DFT results

compound, space group, case, functional, remark, result, measured
cubic SrTiO3, -, "+1.5% [111] uniaxial strain, lateral dimensions fixed", rigid-ion Morse (force field), without LO-TO splitting, highest zone-center phonon 686 cm-1, "unstrained SrTiO3 (cubic perovskite, Pm-3m): highest zone-centre phonon 546.1 cm⁻¹ (single crystal, 300 K, FTIR reflectivity)"
trigonal LaCrTeO6, P-31c, -, r²SCAN, -, lattice constant a 5.169 Å; lattice constant c 10.41 Å; density 5.716 g/cm³; mean distance to the nearest neighbour 1.993 Å; shortest distance from La to its first shell of neighbours 2.448 Å; longest distance from La to its first shell of neighbours 2.448 Å, -